At the SevenNet-0 (machine-learned potential) level, Ni₃Pt₂Co₃ (Pm, monoclinic) (+1.5% uniaxial strain along [010]) shows a mean atomic volume of 12.4 A^3/atom.
According to r²SCAN, Ti₇HfSi₈ (Pm, monoclinic) (-1% uniaxial strain along [010]) has a density of states N(E) averaged over approximately EF ± 0.4 eV of 0.364 states/eV per atom, an E_strain of 1.120 meV/atom and a uniaxial stress (tension positive) of -2.195 GPa.
At the r²SCAN level, Ba8Sb4OH2 (I4/mmm) shows an elastic stiffness constant C33 of 70.95 GPa, an elastic stiffness constant C44 of 17.44 GPa, a VRH Poisson's ratio of 0.242, a vL (polycrystal) of 3.522 km/s, a polycrystalline transverse sound velocity of 2.055 km/s and an elastic Debye temperature θD of 208.6 K.
According to rigid-ion Morse (force field), Ba3ZrTi2O9 (Pmm2) (+2.4% biaxial strain in the (001) plane) (remark: doubtful) has a mean atomic volume of 14.0 A^3/atom.
At the GGA-PBE level, TaSbO₅ (I4mm, tetragonal) shows a calculated E_gap of 1.91 eV.
At the GGA-PBE level, FeCo9 (Amm2) (-3% uniaxial strain along [010]) shows an a of 4.080 Å, a lattice constant b of 2.422 Å, a c of 21.92 Å, a crystal density of 8.991 g cm⁻³, an average nearest-neighbor distance ⟨dNN⟩ of 2.422 Å and a shortest Fe–neighbor distance in the first coordination shell of 2.422 Å.
Measurements on unstrained Al2SiO5 (kyanite, P-1) find a band gap of 9.4 eV (300 K, normal-incidence specular reflectance). At the HSE06@PBE level, kyanite (Al₂SiO₅) (+3% uniaxial strain along [001], other dimensions held) shows a calculated direct gap Eg,dir of 7.483 eV.
According to Stillinger-Weber (force field), Cd3STe2 (I-4m2) (+2% biaxial strain in the (100) plane, other dimensions held) has an E_strain of 8.421 meV/atom and a mean in-plane stress (negative in compression) of 2.122 GPa.
According to GGA-PBE, BiBaAg (P6̄m2, hexagonal) (remark: doubtful) has a density of states N(E) averaged over approximately EF ± 0.2 eV of 0.102 states/eV per atom.
At the revPBE level, a sheet of CdO shows an E_vac − E_CBM of 3.60 eV.
According to r²SCAN, Pd₃Pt₂Ge₂Si₃ (P3m1, trigonal) has a mean atomic volume of 16.9 A^3/atom.
At the LDA level, Al₂PAs (R3̄m, rhombohedral) shows a formation energy per atom of -0.32 eV/atom.
As measured, unstrained NaF (Fm-3m) has a band gap of 11.5 eV. At the GW (G0W0@PBE) level, rock-salt NaF (+1.5% biaxial strain in the (111) plane) shows a calculated E_gap of 10.45 eV.
Measurements on VBO3 (R-3c) find a net moment of 0.362 μB/atom (from static magnetisation). According to AM05, calcite-type VBO3 (R-3c) has a net spin moment of 0.40 μB per atom.
At the vdW-DF-cx level, Mn₄SeTe₃ (P4mm, tetragonal) (on the lattice of Fe4SeTe3) shows a calculated E_gap of 0.00 eV.
According to GGA-PBE, LuYSi₂O₇ (C2, monoclinic) (+1.5% uniaxial strain along [010]) has an E_strain of 1.045 meV/atom and a uniaxial stress (tension positive) of 1.728 GPa.